First-principles data

Compound & Symmetry & System & Theory & Remark & Result & measured \\
\hline
In$_4$AlN$_2$As$_3$ & Cm & - & PBEsol & - & volume 21.5 Å³ per atom & - \\
Co2Fe3Sn3 & Pmmm & - & r2SCAN & doubtful: it includes the strain energy of another functional's geometry & energy of formation 0.27 eV per atom & - \\
ZnF2 & Fm-3m & - & CHGNet 0.3.0 (machine-learned potential) & - & volume 11.1 Å³ per atom & ZnF2 (P42/mnm): volume = 11.55 Å³/atom (diffraction) \\
Ta$_4$FeP & P4/mcc & +2.4% isotropic strain within the (001) plane & SCAN & - & density of states within about 0.4 eV of the Fermi level 0.825 states/eV per atom & - \\
ScB6As7 & R3 & - & r2SCAN & - & density 4.874 g/cm³; mean distance to the nearest neighbour 2.113 Å; lattice constant a 9.223 Å; lattice constant c 8.800 Å; mean distance from the Sc site to its 4 nearest neighbours 2.536 Å & - \\
SrPb$_2$Se$_3$ & Immm & - & revTPSS & - & hole mass (harmonic mean over directions) 0.267 m_e & - \\
HfZr$_2$S$_6$ & P-31m & - & rev-vdW-DF2 & - & energy of formation -1.72 eV per atom & - \\
Ca2I3Br & P-3m1 & - & HSE06 & - & energy of formation -1.63 eV per atom & - \\
CsAuSe2 & P4/mbm & - & HSE06 & - & calculated smallest direct gap 2.182 eV; hole mass (harmonic mean over directions) 1.164 m_e & - \\
Ir$_7$Ge$_2$Si$_2$ & P3m1 & - & r²SCAN+rVV10 & - & density of states within about 0.4 eV of the Fermi level 0.511 states/eV per atom & - \\
Ag$_{10}$AlCd & C2/m & -1.5% isotropic strain within the (010) plane & r2SCAN & - & volume 17.1 Å³ per atom & - \\
W$_2$Re$_2$S$_5$Te$_3$ & P3m1 & +2% isotropic strain within the (0001) plane & revTPSS & - & density of states within about 0.4 eV of the Fermi level 0.411 states/eV per atom & - \\
AuCuSe & Cmcm & - & PBEsol & - & energy of formation 0.01 eV per atom & - \\
Mg$_4$La$_2$AuAg & Amm2 & Amm2 ordering, 44% unlike pairs & PET-OMat-S (machine-learned potential) & - & shear modulus (Hill average) 21.45 GPa; Young's modulus (Hill average) 56.05 GPa; highest zone-centre vibration of the computed cell 241.8 cm⁻¹; energy relative to the Amm2 order with 67% unlike pairs -0.923 meV/atom; Poisson's ratio (Hill average) 0.307; longitudinal speed of sound in a polycrystal 3.698 km/s & - \\
AlB2-type CrB$_2$ & - & - & vdW-DF2 & - & volume 7.9 Å³ per atom & volume = 7.82 Å³/atom (diffraction) \\
Cd3HgSSe3 & Pm & - & PET-OMAD-S (machine-learned potential) & - & shear modulus (Hill average) 14.34 GPa; Young's modulus (Hill average) 39.46 GPa; Poisson's ratio (Hill average) 0.376; longitudinal speed of sound in a polycrystal 3.432 km/s; transverse speed of sound in a polycrystal 1.532 km/s; elastic Debye temperature 170.7 K & - \\
Mg$_2$LaSmCu$_4$ & P-6m2 & ε_[0001] = -0.5%, uniaxial & PBEsol & - & spin polarisation near the Fermi level 65.15 %; largest spin moment on one atom 5.505 μB; energy relative to the unstrained cell 0.049 meV/atom; uniaxial stress, positive in tension -0.153 GPa & - \\
FeNb$_2$S$_6$ & Cm & Cm ordering, 56% unlike pairs & HISS & doubtful & calculated band gap 0.21 eV & - \\
NbMo$_3$Co$_3$ & P-6m2 & ε_[11-20] = -0.75%, uniaxial & HSEsol & - & calculated band gap 0.00 eV & - \\
WNiP & P-62m & ε_[0001] = -2.4%, uniaxial & r2SCAN & - & lattice constant a 5.839 Å; lattice constant c 3.679 Å; density 12.54 g/cm³; mean distance to the nearest neighbour 2.301 Å; shortest distance from W to its first shell of neighbours 2.413 Å; longest distance from W to its first shell of neighbours 3.048 Å & - \\
chalcopyrite AgInTe$_2$ & - & - & HSE06 & - & calculated band gap 0.99 eV & band gap = 0.95 eV (chalcopyrite, thermal gap at 0 K) \\
ordered WSe$_{1.25}$Te$_{0.75}$ & Cm & ε_[010] = +2.4%, uniaxial & rev-vdW-DF2 & doubtful & mean electron mass 0.55 electron masses & - \\
Fe$_2$Mo & P6$_3$/mmc & +1.5% isotropic strain within the (11-20) plane & vdW-DF2 & doubtful & net moment 0.41 μB per atom & - \\
NbCo3 & R-3m & - & r2SCAN & - & energy of formation -0.02 eV per atom & NbCo3 (phase not stated): formation enthalpy = -14.1 kcal/mol (298 K) \\
LuNi2 Laves phase & Fd-3m & on the lattice of PuNi2 & PBEsol & - & density of states within about 0.2 eV of the Fermi level 0.637 states/eV per atom; shear modulus (Hill average) 60.50 GPa; Young's modulus (Hill average) 158.8 GPa; elastic constant C11 200.9 GPa; elastic constant C12 111.0 GPa; elastic constant C44 73.82 GPa & - \\
Nb3Ru4Al & R-3m & - & HSE06 & - & shear modulus (Hill average) 72.03 GPa; Young's modulus (Hill average) 197.9 GPa; elastic constant C11 411.3 GPa; elastic constant C12 193.2 GPa; elastic constant C13 189.9 GPa; elastic constant C33 388.2 GPa & - \\
Tl4Bi3Sb & I4/mmm & - & MS-B86bl & - & volume 30.5 Å³ per atom & - \\
SiSb2Te4 & R-3m & R-3m order with 20% unlike pairs & SCAN+rVV10 & doubtful: it includes the strain energy of another functional's geometry & energy relative to the R-3m order with 40% unlike pairs 13.71 meV/atom & - \\
ScCoBC & Pm & Pm ordering, 33% unlike pairs & PBEsol & - & energy relative to the Pmm2 order -13.80 meV/atom & - \\
ordered Hf$_{1.5}$Ti$_{0.5}$Au$_3$ & Amm2 & - & r2SCAN & - & net moment 0.17 μB per atom & - \\
WPd$_{12}$ & Im-3 & - & PBEsol+SOC & - & density of states within about 0.4 eV of the Fermi level 1.119 states/eV per atom & - \\
Ru$_3$CuGa$_4$ & R-3m & P = 12 GPa & MS-PBEl & - & calculated band gap 0.00 eV & - \\